DFT results

Task: estimate the mBJ result for NaScS2 (P3m1).
Answer: calculated bandgap energy 2.5 eV

Task: estimate the MACE-MPA-0 (machine-learned potential) result for MgTaPtAu (P4mm) (1 + 1 superlattice).
Answer: enthalpy of formation -0.5 eV/atom

Task: estimate the rigid-ion Morse (force field) result for anatase-type SnO2.
Answer: volume per atom 13 A^3/atom
Measurements on SnO2 (P42/mnm) find a volume of 11.91 Å³/atom (diffraction).

Task: estimate the AM05 result for trigonal TaNb5 (#164).
Answer: N(E) within ~0.4 eV of EF 1.404 states/eV per atom

Q: What does GGA-PBEsol give for monoclinic CaLaCuSe3 (#11)?
A: The enthalpy of formation is -1.5 eV/atom.

Q: What does GGA-PBEsol give for monoclinic Cs2AuCuTe2 (#12)?
A: The enthalpy of formation is -0.6 eV/atom.

Q: What does HSE give for UPt4Sn (F-43m)?
A: The N(E) within ~0.4 eV of EF is 0.710 states/eV per atom, the spin polarization near the Fermi level is 67.22 % and the largest single-site spin moment (m_max) is 2.168 μB.

Q: What does r²SCAN give for Hf2AuAl (I4/mmm)?
A: The enthalpy of formation is -0.4 eV/atom.

Q: What does PET-OMat-S (machine-learned potential) give for orthorhombic CoRuCuAl2 (#31) ((2,2) superlattice)?
A: The enthalpy of formation is -0.4 eV/atom.

Q: What does GGA-PBEsol give for tetragonal TiTaBi (#129)?
A: The C44 is 73.31 GPa, the highest Gamma-point phonon wavenumber of the calculated cell is 264.0 cm⁻¹, the Poisson's ratio νH in the Hill approximation is 0.272, the longitudinal acoustic velocity (polycrystalline average) is 4.266 km/s, the transverse sound velocity vt of the polycrystalline aggregate is 2.386 km/s and the Debye temperature from elastic constants is 295.0 K.

Task: estimate the SevenNet-l3i5 (machine-learned potential) result for orthorhombic YLuCr2O8 (#51) ((2,2) superlattice).
Answer: volume per atom 13 A^3/atom

Q: What does PET-OMat-S (machine-learned potential) give for trigonal LiYbAg2SbP (#164) ((2,2) superlattice)?
A: The enthalpy of formation is -0.5 eV/atom.